We ran r²SCAN+rVV10 on the neutral W vacancy (next to 6 Se) in Ta2W2SSe7 (P3m1, No. 156) (48 atoms per supercell) and found that its density of states within about 0.4 eV of the Fermi level is 0.473 states/eV per atom. We ran DFT (PBEsol) on a Sb substitutional on Nb in Zr3NbC2N2 (P-6m2, No. 187) (1-in-4 replacement) and found that its density of states within about 0.4 eV of the Fermi level is 0.330 states/eV per atom. We ran HISS on the (110) surface of TiNb2CN2 (I4/mmm) (8.7 Å film) and found that its work function is 3.0 eV. When SnGeSi2O8 (P1, No. 1) is calculated with PBE0@PBE, the calculated band gap is 6.0 eV. We ran DFT (PBEsol) on a Pd4AuSn(100) slab (C2/m, No. 12) (8.4 Å thick) and found that its work function is 4.6 eV. When TaNbSnO6 (Cm, No. 8) is calculated with DFT (PBEsol), the volume is 14 Å³/atom. We ran DFT (PBEsol) on a matlockite-type BaFCl(100) slab (P4/nmm, No. 129) (6.5 Å thick) and found that its electron affinity is 1.1 eV. We ran vdW-DF-C09 on a Mg substitutional on Ti in LiNbO3-type ZnTiO3 (R3c, No. 161) (Mg doping level: 25%) and found that its calculated widest gap near the Fermi level is 2.789 eV and its calculated gap between filled and empty levels is 0.000 eV. In the lab, undoped ZnTiO3 (R-3) shows a band gap of 3.1 eV. We ran HSE06 hybrid DFT on Y3PdAg2 (P-3m1, No. 164) and found that its calculated band gap is 0.0 eV. When La3Mo2WN6 (C2/m, No. 12) is calculated with DFT (PBEsol) (remark: doubtful: it relaxed to a cell whose proportions differ from the given one's by over 8%), the density of states within about 0.4 eV of the Fermi level is 0.336 states/eV per atom, the shear modulus (Hill average) is 124.3 GPa, the Young's modulus (Hill average) is 308.3 GPa, the highest zone-centre vibration of the computed cell is 759.1 cm⁻¹, the energy of mixing from LaMoN2 and LaWN2 in the P4/mmm structure is -3.089 meV/atom and the Poisson's ratio (Hill average) is 0.240. When Sc2Sn (P4/nmm, No. 129) is calculated with r2SCAN meta-GGA, the density of states within about 0.4 eV of the Fermi level is 0.739 states/eV per atom. When SnGeSeTe (R3m, No. 160) is calculated with DFT (PBEsol), the shear modulus (Hill average) is 29.39 GPa, the Young's modulus (Hill average) is 72.09 GPa, the elastic constant C11 is 95.58 GPa, the elastic constant C12 is 22.01 GPa and the elastic constant C13 is 29.10 GPa. When a GaAl4AsSb4(11-20) slab (R3m, No. 160) (4.3 Å thick) is calculated with vdW-DF-cx, the ionization energy is 5.3 eV. We ran HSE06 hybrid DFT on TiGeO4 (I41/a) and found that its energy of formation is -2.3 eV/atom. We ran HSE06 hybrid DFT on Na2PtO3 (C2/m, No. 12) and found that its volume is 11 Å³/atom. Experiment gives Na2PtO3 (C2/c) a volume of 11.23 Å³/atom (diffraction). We ran HSE06 hybrid DFT on the neutral Ca vacancy in CaFeSbO5 (C2/c, No. 15) (32 atoms per supercell) and found that its calculated widest gap near the Fermi level is 1.531 eV, its calculated gap between filled and empty levels is 0.000 eV, its net spin moment of the cell is 0.000 μB and its largest spin moment on one atom is 4.118 μB. We ran HSE06 hybrid DFT on Rb2OsO4 (I-42m, No. 121) and found that its volume is 26 Å³/atom. We ran HSE06 hybrid DFT on a Hf2Au2In(100) slab (P42/mnm, No. 136) (11.2 Å thick) and found that its work function is 4.3 eV. When a Pb substitutional on In in LaInPo2 (Amm2, No. 38) (1-in-6 replacement) is calculated with OFR2 (remark: doubtful: it includes the strain energy of another functional's geometry), the substitution energy is 0.6 eV. When a RbKCd2As2(11-20) slab (P-3m1, No. 164) (6.8 Å thick) is calculated with HISS, the electron affinity is 3.2 eV. We ran DFT (PBEsol) on a film with its surfaces parallel to the (10-10) planes of SnAs (ca. 10 Å thick, outermost arsenic exchanged for antimony) and found that its work function is 4.5 eV. When a NiAgAl3(11-20) slab (R3m, No. 160) (7.1 Å thick) is calculated with DFT-LDA (remark: doubtful), the density of states within about 0.2 eV of the Fermi level is 0.495 states/eV per atom. When a Re substitutional on Mn in Hf2MnB2 (P4/mbm, No. 127) (1-in-6 replacement) is calculated with HSE06 hybrid DFT, the substitution energy is -2.1 eV. When SrPdNiAl5 (Imm2, No. 44) is calculated with HSE06 hybrid DFT, the calculated band gap is 0.0 eV.